{"compound": "CuHgSeBr", "space_group": "Pmma, #51", "method": "r²SCAN+D4", "formation energy [eV per atom]": -0.3}
{"compound": "NaZnP", "space_group": "P6₃/mmc, #194", "method": "DFT-PBEsol", "formation energy [eV per atom]": -0.4}
{"compound": "Cs₃Au₃Hg", "space_group": "P6̄2m, #189", "method": "optB86b-vdW", "formation energy [eV per atom]": -0.3}
{"compound": "K₂Ag₃Cl", "space_group": "P321, #150", "method": "vdW-DF3-opt2", "formation energy [eV per atom]": -0.6}
{"compound": "ZrAuGa", "space_group": "F-43m", "method": "DFT-r2SCAN", "formation energy [eV per atom]": -0.6}
{"compound": "RbBiHf2O6", "space_group": "R3", "method": "DFT-r2SCAN", "formation energy [eV per atom]": -2.8}
{"compound": "Y2ZrO5", "space_group": "P-1", "method": "DFT-r2SCAN", "formation energy [eV per atom]": -3.8}
{"compound": "half-Heusler LuNiBi", "method": "DFT-r2SCAN", "formation energy [eV per atom]": -0.7}
{"compound": "ReSeS", "space_group": "F-43m", "method": "DFT-r2SCAN", "formation energy [eV per atom]": -0.6}
{"compound": "LiBaH₃", "space_group": "Pm3̄m, #221", "method": "rev-vdW-DF2", "formation energy [eV per atom]": -0.6}
{"compound": "YB₅C", "space_group": "P4mm, #99", "method": "DFT-PBEsol", "formation energy [eV per atom]": -0.2}
{"compound": "ThSnTe", "space_group": "I4/mmm", "method": "r²SCAN+rVV10", "formation energy [eV per atom]": -1.2}
{"compound": "SrSnS₂", "space_group": "R3̄m, #166", "method": "DFT-r2SCAN", "formation energy [eV per atom]": -1.4}
{"compound": "Ca₄BN₃H₂", "space_group": "R3̄m, #166", "method": "DFT-r2SCAN", "formation energy [eV per atom]": -1.1}
{"compound": "TlAuCl₄", "space_group": "C2/c, #15", "method": "r²SCAN+rVV10", "formation energy [eV per atom]": -0.8}
{"compound": "Ti₃Ag₃O", "space_group": "P4/mmm, #123", "method": "DFT-r2SCAN", "formation energy [eV per atom]": -0.8}
{"compound": "YOBr", "space_group": "P4/nmm, #129", "method": "r²SCAN+D4", "formation energy [eV per atom]": -3.3}
{"compound": "MoO₂(OH)", "space_group": "P1, #1", "method": "r²SCAN+rVV10", "formation energy [eV per atom]": -1.7}
{"compound": "alabandite (MnS)", "method": "DFT-r2SCAN", "formation energy [eV per atom]": -1.1, "measured": "formation enthalpy -1.11 eV/atom (298 K, thermochemical tables)"}
{"compound": "Pt₂Si", "space_group": "Fm3̄m, #225", "method": "DFT-r2SCAN", "formation energy [eV per atom]": -0.8, "measured": "Pt2Si (I4/mmm): formation enthalpy -213.4 kJ/mol"}
{"compound": "Fe2O3", "space_group": "Pna21", "method": "r²SCAN+U", "formation energy [eV per atom]": -1.7, "measured": "formation enthalpy -1.654 eV/atom (acid solution calorimetry)"}
{"compound": "CeNiSn", "space_group": "F4̄3m, #216", "method": "DFT-r2SCAN", "formation energy [eV per atom]": -0.7}
{"compound": "NaBa₄TlN₂", "space_group": "Cm, #8", "method": "DFT-PBEsol", "formation energy [eV per atom]": -0.4}
{"compound": "Li3Ge4Br11", "space_group": "P-1", "method": "DFT-r2SCAN", "formation energy [eV per atom]": -0.9}
{"compound": "corundum-type Mg₄Ta₂O₉", "method": "DFT-r2SCAN", "formation energy [eV per atom]": -3.1}
{"compound": "HCl", "space_group": "P2₁3, #198", "method": "r²SCAN+D4", "formation energy [eV per atom]": -0.6}
{"compound": "Al₃VO₇", "space_group": "R3, #146", "method": "DFT-r2SCAN", "formation energy [eV per atom]": -3.0}
{"compound": "La₂YbSi₂Te₂", "space_group": "P3̄m1, #164", "method": "DFT-r2SCAN", "formation energy [eV per atom]": -1.4}
{"compound": "antiperovskite SrPt₃P", "method": "r²SCAN+rVV10", "formation energy [eV per atom]": -0.9}
{"compound": "V₄OsSi₃", "space_group": "P4̄m2, #115", "method": "DFT-r2SCAN", "formation energy [eV per atom]": -0.5}
{"compound": "L12 LuAl₃", "space_group": "Pm3̄m, #221", "method": "DFT-r2SCAN", "formation energy [eV per atom]": -0.4}
{"compound": "Tl4V2O7", "space_group": "P-3m1", "method": "DFT-r2SCAN", "formation energy [eV per atom]": -1.9}